Si (P-3m1, no. 164) was studied in HSE06, where its calculated band gap equals 0.00 eV. Experiment gives Si (diamond cubic, Fd-3m) a band gap of 1.1 eV. Within r2SCANh, HfNiSn half-Heusler is found to have a volume of 18.6 Å³/atom. Experimentally, it has a volume of 18.76 Å³/atom (diffraction). Zr3Ta2Ga3C (P63/mcm, no. 193) was studied in r2SCAN, where its resistivity at 300 K of a square wire 8 nm wide in r2SCAN equals 59.7 μΩ cm. Within r2SCAN, GdCo3B2 (P6/mmm, no. 191) (remark: the magnetic order is undecided) is found to have a largest atomic moment of 7.04 μB, a magnetisation of 0.00 T and a size of the spin polarisation at Fermi level of 0.00 %. Experiment gives GdCo3B2 (P6/mmm) a saturation moment per atom of 1.15 μB. Hf8TaTlGa2C6Bi2 (R-3m, no. 166) was studied in r2SCAN+rVV10, where its energy of formation equals -0.83 eV/atom. Within r2SCAN, LaBi7Sc7SbO24 (R3, no. 146) is found to have a shear modulus of 40 GPa and a Young's modulus of 105 GPa. Within r2SCAN, the (201) surface of Rb7TlCrMo7Sb8O48 (Cm) (no spin) (remark: may be polar) is found to have a surface energy of 0.70 J/m2. CmIn31As32 (P-43m) was studied in r2SCAN+rVV10, where its volume equals 28.4 Å³/atom. Pd3Sn2Ge (P21/c, no. 14) was studied in r2SCAN, where its energy of formation equals -0.47 eV/atom. Zr8Ge2C7 (P-3m1, no. 164) was studied in r2SCAN, where its net moment equals 0.00 μB/atom. Al4PS2Br5 (Cmc21, no. 36) was studied in r2SCAN+rVV10, where its energy of formation equals -1.15 eV/atom. La4CuSb4 (P-4m2, no. 115) was studied in r2SCAN (remark: with spin-orbit coupling), where its energy above competing phases equals 61 meV/atom. Mg8Ni15PdO24 (Cmm2, no. 35) was studied in r2SCAN+U, where its largest atomic moment equals 1.67 μB and its magnetisation equals 0.00 T. Within r2SCAN, Ba5Mg18Ge13 (P-62m) is found to have a density of 4.09 g/cm³, an energy above competing phases of 5 meV/atom, a cohesive energy of 3.03 eV/atom and a states at Fermi level of 0.08 per eV per atom. Within r2SCAN, Y3Sc2Ga3O12 (Ia-3d) is found to have a density of 5.18 g/cm³, an energy above competing phases of -23 meV/atom and a cohesive energy of 6.41 eV/atom. In the lab, it shows a density of 5.2 g/cm³ (garnet, single crystal, undoped). Within r2SCAN, the (0001) NiIr3Pt3Ag3 surface (R-3m, no. 166) is found to have a surface energy of 1.17 J/m2. BaNd2Ir2H12Te (C2/m) was studied in r2SCAN, where its bulk modulus equals 54 GPa. Within r2SCAN+D4, Bi2Pt2AuTe4 (Pbca, no. 61) is found to have a net moment of 0.00 μB/atom. Within DD-r2SCANH with spin-orbit coupling, delafossite CuGaO2 is found to have a calculated band gap of 2.90 eV. Experimentally, it has a band gap of 2.55 eV (powder, optical absorption). Within G₀W₀@r2SCAN (with r2SCAN's spin-orbit coupling added), Sr2Bi2HfTa2O12 (Pc, no. 7) is found to have a calculated least direct gap by G0W0 with spin-orbit coupling of 4.12 eV and a calculated excess of the least direct gap over the band gap by G0W0 with spin-orbit coupling of 0.00 eV. Within the study of adsorption in HSE06+D4 (starting from r2SCAN's structures), the (001) Hf3NbSi4As4 surface (C2/m, no. 12) is found to have an adsorption energy of H by HSE06+D4 of -0.45 eV, an adsorption energy of OH by HSE06+D4 of 0.12 eV and an adsorption energy of H less that of OH by HSE06+D4 of -0.57 eV. Within r2SCAN+rVV10, LiAl5Sb4Te2 (C2) is found to have a volume of 29.2 Å³/atom. Within r2SCAN, Al2SiB2 (P63cm, no. 185) is found to have a volume of 12.4 Å³/atom. The (113) surface of PdAu2O4 (Fddd) was studied in r2SCAN, where its surface energy equals 0.76 J/m2.